Cd3ZnS4 (Cmmm, orthorhombic) was studied in AM05, where its formation energy from the elements equals -0.60 eV/atom. Within MACE-MPA-0 (machine-learned potential), Ga3AlP3Sb (P3m1, trigonal) is found to have a bulk modulus B of 68 GPa. CaMg2As2 (P-3m1, trigonal) (biaxially strained by +1.6% in the (0001) plane) was studied in PBEsol, where its low-frequency dielectric constant equals 16.3. TaC (P63/mmc, hexagonal) was studied in PBEsol, where its volume per atom equals 12.9 A^3/atom. When TaC (Fm-3m) is measured, the volume is 11.04 Å³/atom (diffraction).